Formula & Space group & Case & Theory & Remark & Cell volume per atom [Å3/atom] & observed \\
\hline
CCl3F3Si & C2/m & - & r2SCAN+D4 & - & 20.8 & volume = 21.24 Å³/atom (diffraction) \\
LaOTe & Cmce & +1% biaxial strain in the (001) plane & r²SCAN & - & 24.0 & - \\
HgMgSe4Sn2 & P2/m & - & PBEsol & - & 24.1 & - \\
GaMgPd4Zn2 & Amm2 & - & PET-OMat-S (machine-learned potential) & - & 14.9 & - \\
CaI3In & Cmcm & - & rVV10 & - & 39.4 & - \\
BaS3V & Pm-3m & - & PBEsol & - & 20.4 & BaS3V (P63/mmc): volume = 22.06 Å³/atom (diffraction) \\
RhNiAg2Al4 & Imm2 & - & r²SCAN & - & 14.2 & - \\
NiTi & P-3 & +0.5% uniaxial strain along [0001] & EAM (force field) & doubtful & 14.2 & unstrained NiTi (P-3): volume = 13.66 Å³/atom (diffraction) \\
H3OV & Aem2 & - & rev-vdW-DF2 & - & 11.0 & - \\
Al2B2NP3 & P3m1 & -1% uniaxial strain along [11-20] & PBEsol & - & 13.2 & - \\
Al2As2Sr & R-3m & - & vdW-DF3-opt2 & - & 24.8 & - \\
AsBGaP & R3m & - & BEEF-vdW & - & 17.5 & - \\
O9Pb3Ti2Zr & P4/mmm & at 6 GPa & SevenNet-0 (machine-learned potential) & - & 12.9 & - \\
TaAu3 & Pmmn & - & r2SCAN+rVV10 & - & 17.0 & - \\
Cu3FeZr4 & P4/mmm & - & r²SCAN & - & 17.1 & - \\
AgHSe & Cc & - & PBEsol & doubtful & 18.4 & - \\